At the r2SCAN+rVV10 level, Ba5As3 (P63/mcm) shows an atomic volume of 36.9 Å^3/atom.

At the r2SCAN+U level, CoRhTaO6 (P4_2nm, #102) shows an atomic volume of 10.3 Å^3/atom.

According to r2SCAN+rVV10, Ba8SbP4 (C2/m, #12) has an atomic volume of 47.4 Å^3/atom.

According to r2SCAN+rVV10, Cs6InS4 (P6_3mc, #186) has an atomic volume of 38.7 Å^3/atom.

According to r2SCAN, Rb2AmO3 (C2/m, #12) has an atomic volume of 18.7 Å^3/atom.

At the r2SCAN+rVV10 level, Cs8I4Br3 (C2/m, #12) shows an atomic volume of 55.9 Å^3/atom.

According to r2SCAN+rVV10, Sr6PtP2N (P2_1/c, #14) has an atomic volume of 28.6 Å^3/atom.

According to r2SCAN+U+rVV10, Mo2SbO8 (C2/m) has an atomic volume of 12.5 Å^3/atom.

At the r2SCAN+rVV10 level, Ba2As (Fm-3m, #225) shows an atomic volume of 39.6 Å^3/atom. In experiments on Ba2As (I4/mmm), the volume is 38.07 Å³/atom (diffraction).

According to r2SCAN, FrPoF6 (R-3m, #166) has an atomic volume of 21.2 Å^3/atom.

At the r2SCAN+rVV10 level, La6OsCl11 (C2/m, #12) shows an atomic volume of 27.7 Å^3/atom.

At the r2SCAN+U level, Sr3Cr2O7 (Cmce, #64) shows an atomic volume of 12.3 Å^3/atom.

According to r2SCAN+rVV10, LuNb6Cl18 (R-3, #148) has an atomic volume of 24.7 Å^3/atom.

At the r2SCAN+rVV10 level, Ba3Sr2As3 (P6_3/mcm, #193) shows an atomic volume of 34.4 Å^3/atom.

According to r2SCAN, Y5AlSi2 (I4/mcm, #140) has an atomic volume of 25.5 Å^3/atom.

At the r2SCAN+U level, Cs2UMo3O12 (P2/c, #13) shows an atomic volume of 16.4 Å^3/atom.